Calculated properties

DFT-PBEsol gives In₂AlP₃ (P3m1) a volume of 24 Å³/atom. DFT-PBEsol gives LaCoO₂S (Pmm2) a formation energy of -2.0 eV/atom. TASK gives B₃Sb₂As (Imm2) ((001) in-plane biaxial strain of +1.5%, no out-of-plane cell relaxation) a mean electron effective mass of 0.28 m_e. DFT (r2SCAN) gives tetragonal PbTiO₃ a mean distance to the nearest neighbour of 1.994 Å and a lattice constant a of 3.867 Å. Measurements on PbTiO3 (P4mm) find a = 3.896, c = 4.136 Å (tetragonal perovskite type). DFT-PBE predicts that anatase-type ZrO₂ has a volume of 15 Å³/atom. As measured, ZrO2 (P21/c) has a volume of 11.74 Å³/atom (diffraction). DFT-PBEsol predicts that Fe₂PtPd₅ (P4/mmm) has a spin polarisation near the Fermi level of -48.17 % and a largest spin moment on one atom of 3.246 μB. DFT (r2SCAN) gives FeB₂N₃ (R32) (opposite spins on successive (10-10) layers) a density of states within about 0.4 eV of the Fermi level of 0.217 states/eV per atom and a largest spin moment on one atom of 2.860 μB. PET-OMAD-S (machine-learned potential) predicts that MoReS2Se2 (P3m1) (remark: doubtful: it includes the strain energy of another functional's geometry) has a formation energy of -0.5 eV/atom. DFT-PBE gives LiZnPS₄ (I-4) (external pressure of 0.5 GPa) a computed smallest direct gap of 3.007 eV. DFT-PBEsol gives Al₃As₂Sb (P3m1) a volume of 25 Å³/atom. EDIP (force field) predicts that 4H-SiC (biaxial ε∥ = -2.4%, (0001) plane) has an energy relative to the unstrained cell of 19.72 meV/atom and a mean in-plane stress, positive in tension of -13.07 GPa. DFT-PBEsol predicts that TiTaMoAl₉ (Fmm2) (remark: doubtful: it includes the strain energy of another functional's geometry) has a formation energy of -0.3 eV/atom. DFT-PBE gives a sheet of WMoS2Se2 (+0.8% biaxial strain in its plane) (remark: without LO-TO splitting) a highest zone-center phonon frequency of 417 cm-1. DFT (r2SCAN) gives cassiterite (SnO₂) (+1.5% strain along [100], no Poisson relaxation) a computed band gap of 1.6 eV. Measurements on unstrained SnO2 (rutile, P42/mnm) find a band gap of 3.8 eV (powder, UV-vis-NIR diffuse reflectance). r2SCAN+SOC gives Ge₃Sn (P3m1) a density of states within about 0.2 eV of the Fermi level of 0.048 states/eV per atom. DFT-PBEsol predicts that Zr2NO (R-3m) (at 5 GPa) has a change in volume of -2.074 %.